Computed values

Formula, Space group, System, Method, Calculated energy gap [eV], observed
LuScIn4S8, C2/m, "-3% biaxial strain in the (010) plane, other dimensions held", r2SCAN meta-GGA, 0.0, -
Cs₂Rb₂MgCd₃P₄, Fmm2, -, DD-r2SCANH, 1.8, -
La₂Bi₂O₄SeS, Pm, -, r2SCAN+D4, 2.8, -
LaInTe₂, R3m, uniaxial strain ε = -2% along [11-20], HSE06 hybrid DFT, 0.8, -
Cs₄TlICl₄, I4/m, -, DFT-LDA, 3.4, -
NiAg₂, I4/mmm, -, HSE06 hybrid DFT, 0.0, -
SrLu2S4, Fd-3m, -, r2SCAN meta-GGA, 3.0, -
RhPdZnAl, P4mm, -, r2SCAN meta-GGA, 0.0, -
BeZnTe₂, Pmn2₁, -, evGW@r2SCAN, 2.8, -
wurtzite zinc telluride, -, -, DFT-LDA, 1.4, "ZnTe (P63mc): band gap 2.3 eV (nanostructure, micro-photoluminescence of single nanowires at room temperature)"
Al2BiSbO8, Immm, -, HSE12, 3.0, -
AuAs, Imma, -, HSE06 hybrid DFT, 0.0, -
Ag₂HgBr₂I₂, P1, "(010) biaxial strain, ε∥ = +1.5%, ε⊥ = 0", GFN1-xTB (tight binding), 3.2, -
Nb2Ru2CN, Pm, on the lattice of Mo2Ru2CN, HSE06 hybrid DFT, 0.0, -
strontium lutetium oxide, Fd-3m, -, DD-RSH-CAM, 6.6, -
NiInBi, P6₃mc, -, r2SCAN+rVV10, 0.0, -